GFN1-xTB (tight binding) gives CV2 (P-3m1) a modulus of rigidity (Hill average) of 64.26 GPa, a modulus of elasticity (Hill average) of 165.4 GPa, an elastic stiffness constant C11 of 239.4 GPa, an elastic stiffness constant C12 of 82.52 GPa, an elastic stiffness constant C13 of 75.80 GPa and an elastic stiffness constant C33 of 221.8 GPa.

DFT (LDA) gives ZrSnSSe3 (Cm) ((100) biaxial strain, ε = -0.8%) an average DOS within approximately ±0.2 eV of the Fermi level of 0.236 states/eV per atom.

DFT (r2SCAN) predicts that VFe2Pt2 (C2/m) (+2% uniaxial strain along [010], other dimensions held) (remark: doubtful) has a calculated E_gap of 0.00 eV.

DFT (r2SCAN) predicts that Na2SiSe3 (Cmc21) (-0.5% biaxial strain in the (001) plane) has a hole effective mass mh* harmonically averaged over directions of 1.050 m0, an energy relative to the unstrained structure of 0.277 meV atom⁻¹ and a mean in-plane stress σ∥ (positive = tensile) of -0.328 GPa.

Experimentally, unstrained MnSe (P63mc) has a volume of 24.70 Å³/atom (diffraction). r²SCAN+rVV10 predicts that manganese(II) selenide (P-3m1) ((0001) biaxial strain, ε = -2%) has a cell volume per atom of 23.8 Å3/atom.

rVV10 predicts that Ti2Fe2RhPdAl2 (P-4m2) has a cell volume per atom of 13.7 Å3/atom.

PET-MAD-S 1.6 (machine-learned potential) predicts that Mg5S3Se2 (Immm) has a bulk modulus of 73 GPa.

DFT (r2SCAN) predicts that BiAs2SbSe2Te4 (Pm) has a calculated Eg^dir of 0.427 eV.